Crystal; Space group; System; Functional; V/N [Å³ per atom]; lab value
SrZrPd2As2; R3m; -; PET-OMat-S (machine-learned potential); 22.5; -
Bh CoPt; P-6m2; -; DFT-PBEsol; 13.1; CoPt (P4/mmm): volume 13.34 Å³/atom (diffraction)
NiWO4; P2/c; -1.5% biaxial strain in the (001) plane; PET-OMat-S (machine-learned potential); 11.0; unstrained NiWO4 (P2/c): volume 10.65 Å³/atom (diffraction)
hcp Nb; -; -; DFT-PBEsol; 18.0; Nb (Im-3m): volume 17.98 Å³/atom (diffraction)
Sr2TiOsS6; I4/m; -; MACE-MPA-0 (machine-learned potential); 21.0; -
InGaAlAs3; Imm2; uniaxial strain ∥ [010]: -1.5%; DFT-PBE; 25.3; -
Na3CoO3; I-43m; -; SevenNet-l3i5 (machine-learned potential); 15.7; Na3CoO3 (P-1): volume 13.78 Å³/atom (diffraction)
WMo2S4Se2; Cm; uniaxial strain ∥ [010]: -0.75%; PBE+D3(BJ); 18.0; -
MgCd3O4; P3m1; uniaxial strain ∥ [0001]: -1%; DFT (LDA); 14.7; -
W4S3Se4Te; Cm; -0.8% uniaxial strain along [010]; GFN1-xTB (tight binding); 18.1; -
La2NP; R-3m; -; DFT (r2SCAN); 22.9; -
Nb2Ti2CN3; Cmmm; -; DFT-PBEsol; 10.1; -
hexagonal ZnSe; -; biaxially strained by +2% in the (0001) plane; PET-MAD-S 1.6 (machine-learned potential); 23.4; unstrained ZnSe (P63mc): volume 22.39 Å³/atom (diffraction)
LaGdH6; R-3m; -; PET-OMat-S (machine-learned potential); 10.0; -
ZrHf2NbN4; Cmmm; uniaxial strain ∥ [010]: +2.4%; DFT-PBE; 11.7; -
Cu2AuAl; Fm-3m; -; DFT (r2SCAN); 13.7; -